MACE-MPA-0 (machine-learned potential) run on Ag₃In₃Ti₂Zn₃Zr (Cmm2) finished: volume = 18 Å³ per atom
rigid-ion Morse (force field) run on MgO₂Zn (R3̄m) finished: volume = 9 Å³ per atom
r2SCAN meta-GGA run on Ge₃Si₅Ti₂W₂ (P4mm) finished: volume = 14 Å³ per atom
mBEEF run on Cu₂HgPbS₄ (I4̄2m), (001) in-plane biaxial strain of +2% finished: volume = 23 Å³ per atom
DFT (PBEsol) run on GaInLi₂SeTe₃ (P1), at p = 6 GPa finished: volume = 22 Å³ per atom
r2SCAN+D3(BJ)-ATM run on BaPd₂Sn (R3̄m) finished: volume = 26 Å³ per atom
HSE06 hybrid DFT run on Cd₃MgSSeTe₂ (Pm) finished: volume = 31 Å³ per atom
r2SCAN+D3(BJ) run on At₂Mg (P4₂/nmc) finished: volume = 43 Å³ per atom
HISS run on Ag₂Al₃Co (P4/mmm) finished: volume = 15 Å³ per atom
BEEF-vdW run on AsC₂Hf₄Se (P6̄m2) finished: volume = 16 Å³ per atom
MACE-MPA-0 (machine-learned potential) run on InSbSe₃ (R3c) finished: volume = 29 Å³ per atom
PET-MAD-S 1.6 (machine-learned potential) run on defect chalcopyrite HgGa2S4 (I-4) finished: volume = 23 Å³ per atom [experiment: volume 22.21 Å³/atom (diffraction)]